How well do first-principles methods describe Pr3InN (Pm-3m)?

Lattice constant a. Calculations give 4.851 Å with DFT-PBEsol. Experiment gives 5.01 Å (diffraction).

Volume. Calculations give 22.83 Å³/atom with DFT-PBEsol, 26.56 Å³/atom with CHGNet 0.3.0 (machine-learned potential) and 26.29 Å³/atom with PET-OMat-S (machine-learned potential). Measurements give 25.14 Å³/atom (diffraction).